First-principles data

Within SevenNet-0 (machine-learned potential), Ca2Pt2In (C2/c) (+1.5% biaxial strain in the (100) plane) is found to have a cell volume per atom of 23.6 Å3/atom.
Within N12, Zr4HfC4As (I4/mmm) is found to have an E_f of -0.71 eV atom⁻¹.
delafossite AlAgO2 (R-3m) (+1.5% uniaxial deformation along [11-20]) was studied in hybrid DFT (HSE06), where its c equals 18.30 Å, its calculated density equals 6.217 g/cm3, its average nearest-neighbor distance equals 1.959 Å, its shortest O–neighbor distance in the first coordination shell equals 1.912 Å, its d_max from O to its first coordination shell equals 2.101 Å and its ⟨ε⊥⟩ equals -0.266 %. When unstrained AlAgO2 (3-layer polytype, R-3m) is measured, a = 2.887, c = 18.316 Å (powder XRD).
Y2AuPd3 (P4mm) was studied in SevenNet-0 (machine-learned potential), where its Voigt–Reuss–Hill shear modulus equals 20.77 GPa, its E_VRH equals 58.29 GPa, its elastic tensor component C11 equals 108.7 GPa, its elastic tensor component C12 equals 89.56 GPa, its elastic tensor component C13 equals 90.09 GPa and its elastic tensor component C33 equals 168.3 GPa.
C16H10O4S10 (P-1) was studied in r2SCAN+D3(BJ), where its cell volume per atom equals 13.3 Å3/atom. In experiments on it, the volume is 13.41 Å³/atom (110 K, diffraction).
Cs2FeF5 (P4/mmm) was studied in hybrid DFT (HSE06), where its E_f equals -2.85 eV atom⁻¹.
Within DFT (PBEsol), MoTeSe (Pmn21) is found to have an incompressibility of 112 GPa.
intermetallic ZrTa2Fe3 (P4/mmm) (AFM, alternating (100) planes) was studied in DFT (PBEsol), where its cell volume per atom equals 14.4 Å3/atom.